{"formula": "MnPt3O8", "sg": "R-3m, rhombohedral", "xc": "LDA (VWN)", "calculated band gap [eV]": 0.67}
{"formula": "FeCo3Ag", "sg": "Cmcm, orthorhombic", "xc": "hybrid DFT (HSE06)", "calculated band gap [eV]": 0.00}
{"formula": "CrRu2MgZn", "sg": "Pmmn, orthorhombic", "case": "+0.75% biaxial strain in the (100) plane", "xc": "HSEsol", "calculated band gap [eV]": 0.00}
{"formula": "Fr2NaLiSe2", "sg": "P-4m2", "case": "+3% uniaxial strain along [100]", "xc": "hybrid DFT (HSE06)", "calculated band gap [eV]": 2.64}
{"formula": "Sb2Ga2P3As", "sg": "P3m1, trigonal", "xc": "hybrid DFT (HSE06)", "calculated band gap [eV]": 0.00}
{"formula": "AuRhS2", "sg": "P2/c, monoclinic", "case": "on the lattice of AuCoS2", "xc": "hybrid DFT (HSE06)", "calculated band gap [eV]": 0.46}
{"formula": "RbYbSe2", "sg": "R-3m, rhombohedral", "case": "-0.5% biaxial strain in the (0001) plane", "xc": "hybrid DFT (HSE06)", "remark": "doubtful: two programs disagree under PBEsol; 4f levels left out", "calculated band gap [eV]": 2.81}
{"formula": "KNbSe3", "sg": "Pm-3m, cubic", "xc": "DFT (LDA)", "calculated band gap [eV]": 0.00}
{"formula": "Ti2SiCrC4", "sg": "P3m1, trigonal", "case": "on the lattice of Ti2SiMoC4", "xc": "DFT (PBEsol)", "calculated band gap [eV]": 0.00}
{"formula": "BaTiO3", "sg": "Amm2, orthorhombic", "xc": "DFT (r2SCAN)", "calculated band gap [eV]": 2.66, "experimental value": "BaTiO3 (perovskite, P4mm): band gap = 3.3 eV (approximate)"}
{"formula": "AuSb4", "sg": "I4_1/a, tetragonal", "xc": "DFT (r2SCAN)", "calculated band gap [eV]": 0.00}
{"formula": "C24H16S2", "sg": "P2_1/c, monoclinic", "xc": "HSE06+D3", "calculated band gap [eV]": 2.50}
{"formula": "Mn2SeTe", "sg": "Pmmn, orthorhombic", "xc": "DFT (r2SCAN)", "remark": "not the ground state", "calculated band gap [eV]": 0.00, "experimental value": "Mn2SeTe (alloy, P63mc): band gap = 2.7 eV (film, UV-visible optical transmission)"}
{"formula": "1T-VTe2", "case": "spins alternating (10-10) planes", "xc": "HSE06+D3(BJ)", "calculated band gap [eV]": 0.00}
{"formula": "Hg3ZnSe4", "sg": "Amm2", "xc": "hybrid DFT (HSE06)", "calculated band gap [eV]": 0.30}
{"formula": "MgSc2Rh", "sg": "P4/mmm, tetragonal", "xc": "HSEsol", "calculated band gap [eV]": 0.00}
{"formula": "K2NiF4-type Ba2SnO4", "case": "+2% uniaxial strain along [110]", "xc": "DFT (LDA)", "calculated band gap [eV]": 2.85}
{"formula": "Ge2N2O", "sg": "Imm2", "case": "+1% biaxial strain in the (100) plane", "xc": "DFT (LDA)", "calculated band gap [eV]": 3.12}
{"formula": "ZrPd2Ga", "sg": "Fm-3m, cubic", "xc": "hybrid DFT (HSE06)", "calculated band gap [eV]": 0.00}
{"formula": "Bi4SeSTe4", "sg": "Pm, monoclinic", "xc": "HSE06+D3", "calculated band gap [eV]": 0.98}
{"formula": "WMoRu2", "sg": "P4/mmm", "xc": "MS2", "calculated band gap [eV]": 0.00}
{"formula": "Ba2GaAgO4", "sg": "P4/mmm", "xc": "hybrid DFT (HSE06)", "calculated band gap [eV]": 2.69}
{"formula": "TaVPt2Se8", "sg": "P-1", "xc": "optB86b-vdW", "calculated band gap [eV]": 0.00}
{"formula": "Sn2HfF8", "sg": "C2/m", "case": "+1.5% biaxial strain in the (001) plane, other dimensions held", "xc": "evGW0@r²SCAN", "calculated band gap [eV]": 6.91}
{"formula": "Ca3La6BC2Pb3", "sg": "C2/m, monoclinic", "xc": "DFT (r2SCAN)", "calculated band gap [eV]": 0.00}
{"formula": "Fe2CoAl2Ga2", "sg": "Fmmm, orthorhombic", "case": "-4.5% biaxial strain in the (001) plane, other dimensions held", "xc": "hybrid DFT (HSE06)", "calculated band gap [eV]": 0.00}
{"formula": "orthorhombic MoB", "case": "-1.6% uniaxial strain along [010]", "xc": "hybrid DFT (HSE06)", "calculated band gap [eV]": 0.00, "experimental value": "unstrained MoB (β, Cmcm): band gap = 0 eV (metallic, no gap)"}
{"formula": "SrZrN2", "sg": "I-42d", "xc": "DD-r²SCANH", "calculated band gap [eV]": 3.64}
{"formula": "Mo3SSe5", "sg": "Cm, monoclinic", "xc": "EV93", "calculated band gap [eV]": 1.02}
{"formula": "Cs2Ge2Se5", "sg": "P21/c", "xc": "DFT (r2SCAN)", "calculated band gap [eV]": 2.35}
{"formula": "MnPt4Ni5", "sg": "P4/m, tetragonal", "xc": "PBEsol+DMFT", "calculated band gap [eV]": 0.00}
{"formula": "Sn3O4", "sg": "P21/c", "xc": "rVV10", "calculated band gap [eV]": 2.05, "experimental value": "Sn3O4 (P21/c): band gap = 2.61 eV (nanostructure, diffuse reflectance)"}